Li<sub>2</sub>BrI [Cm, monoclinic], (010) surface, 6.5-Å-thick slab / PET-OMat-S+D3(BJ) (machine-learned potential) / γ<sub>surf</sub> 0.28 J m-2
Sc-Ru-Ni compound Sc<sub>2</sub>RuNi [Fm-3m, cubic], Zr<sub>Sc</sub>, site fraction 1/16 / DFT-r2SCAN / lattice constant a 6.346 Å / mean distance between the dopant and its 8 nearest neighbours 2.733 Å / per-atom volume change ΔV/V<sub>0</sub> 0.446 %
Rb4TeSSe4 [Cm] / MS0 / cell volume per atom 36.0 A^3/atom
cesium copper silver oxide Cs<sub>2</sub>CuAgO<sub>2</sub> [Fmmm, orthorhombic] / DFT (LDA) / conduction-band effective mass 0.39 m_e
barium copper oxide BaCu<sub>2</sub>O<sub>2</sub> [I4<sub>1</sub>/amd, tetragonal], Cs<sub>Ba</sub>, site fraction 1/6 / DFT-PBEsol (remark: doubtful: it relaxed to a cell whose proportions differ from the given one's by over 8%) / net spin magnetisation per cell 0.647 Bohr magnetons / max. atomic spin moment m<sub>s</sub> 0.080 Bohr magnetons
Ca3Cu7ZnAg [R-3m] / DFT-r2SCAN / volumetric mass density 6.152 g/cm3 / average nearest-neighbor distance 2.664 Å / lattice constant a 5.212 Å / lattice constant c 50.82 Å / average nearest-neighbor distance around Ag (CN = 12) 2.845 Å
Mn-Co compound MnCo<sub>5</sub> [P4/mmm, tetragonal], (110) surface, 10.3-Å-thick slab / DFT-PBEsol (remark: doubtful) / γ<sub>surf</sub> 2.95 J m-2
calcium gold indium germanide Ca<sub>3</sub>AuIn<sub>3</sub>Ge<sub>2</sub> [P31m, trigonal], neutral V<sub>Ge</sub>, 27-atom supercell / AM05 / mean density of states in a window of roughly ±0.4 eV centred on E<sub>F</sub> 0.286 states/eV per atom
Nb-Ni compound NbNi<sub>3</sub> [P6<sub>3</sub>/mmc, hexagonal] / DFT-PBEsol / cell volume per atom 11.9 A^3/atom [experimental value: NbNi3 (Pmmn): volume = 12.44 Å³/atom (diffraction)]
Hg2Zn2OF6 [Fd-3m], neutral O interstitial, 44-atom cell / DFT-HSE06 / theoretical maximum gap around the Fermi energy 2.224 eV / theoretical electronic gap between occupied and empty levels 2.224 eV
SnSi<sub>6</sub>C [Cm, monoclinic], (010) surface, 9.1-Å-thick slab / HSEsol / theoretical bandgap energy 0.00 eV
rubidium potassium manganese fluoride RbKMnF<sub>6</sub> [F-43m, cubic], (110) surface, 8.8-Å-thick slab / r2SCAN+rVV10 / net magnetic moment μ 0.33 Bohr magnetons per atom
titanium vanadium nitride TiV<sub>3</sub>N [P4/mmm, tetragonal] / PET-OMAD-S (machine-learned potential) / cell volume per atom 12.2 A^3/atom
Cd5Zn2Te7 [R3m], Se substituting for Te (site 5 of 7), 1 in 21 / r2SCAN0 / theoretical maximum gap around the Fermi energy 2.483 eV / theoretical electronic gap between occupied and empty levels 2.483 eV
La<sub>6</sub>GeAs<sub>3</sub>S<sub>2</sub> [P-1, triclinic], neutral V<sub>As</sub> (site 1 of 2), 36-atom supercell / DFT-r2SCAN / mean outward relaxation of the nearest neighbours around the defect 0.056 Å / maximum displacement of a host atom from its unrelaxed position 0.086 Å
Ga7P2As4Sb [R3m], Pb substituting for Ga (site 3 of 7), 1 in 21 / DFT-HSE06 (remark: doubtful: the moment doesn't fit the electron count, so bands are partly filled on this k-mesh) / theoretical maximum gap around the Fermi energy 0.227 eV / theoretical electronic gap between occupied and empty levels 0.000 eV / net spin magnetisation per cell 0.500 Bohr magnetons / max. atomic spin moment m<sub>s</sub> 0.060 Bohr magnetons
Ni-Al compound Ni<sub>4</sub>Al [I4/m, tetragonal], (001) surface, 3.5-Å-thick slab / HISS / mean density of states in a window of roughly ±0.2 eV centred on E<sub>F</sub> 0.595 states/eV per atom
hexagonal ZnSe, Mo<sub>Zn</sub>, site fraction 1/18 / DFT-r2SCAN (remark: doubtful: a missing or small moment may come from starting with too little spin, or none) / net spin magnetisation per cell 0.000 Bohr magnetons / max. atomic spin moment m<sub>s</sub> 0.014 Bohr magnetons
Pt-Pd-Ni compound Pt<sub>2</sub>PdNi<sub>9</sub> [P4/mmm, tetragonal], neutral V<sub>Ni</sub> (site 3 of 4), 48-atom supercell / DFT-r2SCAN / mean density of states in a window of roughly ±0.4 eV centred on E<sub>F</sub> 1.125 states/eV per atom / spin polarization near the Fermi level -72.70 % / net spin magnetisation per cell 33.23 Bohr magnetons / max. atomic spin moment m<sub>s</sub> 0.981 Bohr magnetons
tantalum vanadium nitride Ta<sub>4</sub>VN<sub>5</sub> [P-6m2, hexagonal], neutral vanadium-on-tantalum antisite (site 2 of 2), pure-element reservoirs, 40-atom supercell / DFT-HSE06 (remark: doubtful: it includes the strain energy of another functional's geometry) / defect formation enthalpy ΔH<sub>f</sub> 0.23 eV
YGaI [P-3m1], sheet, 2 layers / optB88-vdW / vacuum work function 4.06 eV
lutetium aluminum fluoride LuAlF<sub>6</sub> [Fm-3m, cubic] / SevenNet-0 (machine-learned potential) / G<sub>VRH</sub> 47.42 GPa / modulus of elasticity (Hill average) 122.7 GPa / elastic modulus C<sub>11</sub> 244.4 GPa / elastic modulus C<sub>12</sub> 26.74 GPa / elastic modulus C<sub>44</sub> 25.10 GPa / Poisson's ratio (Voigt–Reuss–Hill average) 0.294
InGa<sub>4</sub>As<sub>2</sub>Sb<sub>3</sub> [R3m, rhombohedral] / DFT-PBEsol (remark: without LO-TO splitting) / highest-frequency Γ mode without LO–TO splitting 250 1/cm
Nb-Ir-Rh compound Nb<sub>2</sub>IrRh [P4/mmm, tetragonal], Ni<sub>Rh</sub>, with 25% nickel / BLYP / mean density of states in a window of roughly ±0.4 eV centred on E<sub>F</sub> 0.842 states/eV per atom
Hf2N [P-3m1], (11-20) surface, 14.4 Å film / r2SCAN+SOC / γ<sub>surf</sub> 2.38 J m-2
rubidium sodium rhodium bromide Rb<sub>2</sub>NaRhBr<sub>6</sub> [P-3m1, trigonal], (11-20) surface, 11.0-Å-thick slab / DFT-r2SCAN / γ<sub>surf</sub> 0.16 J m-2
Ca4Al6O13 [I-43m], Ni substituting for Al, 1 in 12 / rMS-RPBEl (remark: doubtful: it includes the strain energy of another functional's geometry) / substitution energy 6.51 eV
Y5Rh2Pt [Fmmm], neutral Y interstitial, 32-atom cell, from the pure elements / rev-vdW-DF2 (remark: doubtful: it includes the strain energy of another functional's geometry) / defect formation enthalpy ΔH<sub>f</sub> 2.34 eV
La-Cu-Zn-Ga compound La<sub>2</sub>CuZn<sub>4</sub>Ga<sub>3</sub> [C222, orthorhombic], Ag<sub>Zn</sub> (site 3 of 3), site fraction 1/12 / r2SCAN+D3(BJ)-ATM / mean density of states in a window of roughly ±0.4 eV centred on E<sub>F</sub> 0.416 states/eV per atom
Fe<sub>4</sub>Ir<sub>4</sub>Mn<sub>4</sub>AlGa<sub>3</sub> [P-43m, cubic] / PBEsol+DMFT / largest paramagnetic-state d-shell local moment at long times 2.835 Bohr magnetons / instantaneous d-shell moment (maximum over sites) 3.196 Bohr magnetons
Te<sub>2</sub>As<sub>2</sub>S [P-1, triclinic], ultrathin sheet, layer number N = 1 / mBEEF / theoretical bandgap energy 0.49 eV
Ti5Ge3 [P63/mcm], Ni substituting for Ge, 1 in 12 / DFT-r2SCAN / mean density of states in a window of roughly ±0.4 eV centred on E<sub>F</sub> 0.727 states/eV per atom